First-principles data

SnMgSe2 (space group P4mm)
functional: rev-vdW-DF2
volume: 27.3 Å³ per atom

LiPd (space group P-6m2, hexagonal)
functional: MACE-MPA-0 (machine-learned potential)
formation energy per atom: -0.44 eV/atom

CoNi$_3$Pt$_8$ (space group Pm-3m, cubic)
functional: LAK
remark: doubtful: it includes the strain energy of another functional's geometry
formation energy per atom: 0.04 eV/atom

spinel MgGa2O4 (space group Fd-3m), -3% biaxial strain in the (001) plane, other dimensions held
functional: DFT (PBE)
conduction-band effective mass: 0.29 m₀

MnFeCoNi (space group Pmm2), -0.8% uniaxial strain along [100]
functional: DFT (PBEsol)
volume: 10.5 Å³ per atom

ZrSnS$_2$Se$_2$ (space group P-3m1, trigonal), fixed ZrTiS$_2$Se$_2$ cell
functional: vdW-DF
electronic DOS in a window of about ±0.2 eV centered on the Fermi energy: 0.054 states/eV per atom

In$_3$P$_2$As (space group Imm2, orthorhombic)
functional: PBEsol+D3
volume: 26.3 Å³ per atom

YIn2AlN4 (space group Pm)
functional: DFT (PBEsol)
volume: 14.6 Å³ per atom

ScBN$_2$ (space group P-62m, hexagonal)
functional: r²SCAN+rVV10
volume: 10.7 Å³ per atom

SbNO (space group P2$_1$/c, monoclinic)
functional: DFT (PBEsol)
average nearest-neighbor distance at the 7-coordinate Sb site: 2.226 Å

silver antimony sulfide (space group R-3m, rhombohedral)
functional: PBE+D3(BJ)
frequency of the lowest Γ-point optical mode (negative values denote imaginary frequencies): 78.60 cm-1

NbSi$_5$C$_6$ (space group P3m1, trigonal)
functional: GFN1-xTB (tight binding)
stiffness matrix element C33: 369.3 GPa
stiffness matrix element C44: 73.28 GPa
Poisson's ratio (Hill): 0.268
longitudinal wave speed c$_L$ in a polycrystal: 9.348 km s⁻¹
transverse elastic wave velocity in the polycrystal: 5.266 km s⁻¹
Debye temperature from elastic constants: 768.1 K

Sr$_3$HfTi$_2$O$_9$ (space group P4/mmm, tetragonal), under an applied pressure of 12 GPa
functional: SevenNet-0 (machine-learned potential)
volume: 12.2 Å³ per atom

PbFe$_2$OS$_2$ (space group Pmmn, orthorhombic)
functional: DFT (PBEsol)
formation energy per atom: -0.58 eV/atom

LiMnVF$_6$ (space group P4$_2$nm, tetragonal), -1.5% biaxial strain parallel to (110)
functional: r2SCAN meta-GGA
unit cell dimension a: 4.679 Å
c: 9.225 Å
crystal density: 3.731 g/cm^3
mean nearest-neighbor separation: 1.960 Å
shortest Li–neighbor distance in the first coordination shell: 1.958 Å
longest Li–neighbour distance in the first coordination sphere: 2.069 Å
measured: unstrained LiMnVF6 (P42nm): a = 4.735, c = 9.41 Å (293 K, diffraction); unstrained LiMnVF6 (trigonal, LiMnGaF6 type, P321): density = 3.705 g/cm³ (X-ray density)

Ag$_2$TaSbO$_6$ (space group R-3, rhombohedral)
functional: SevenNet-l3i5 (machine-learned potential)
formation energy per atom: -1.45 eV/atom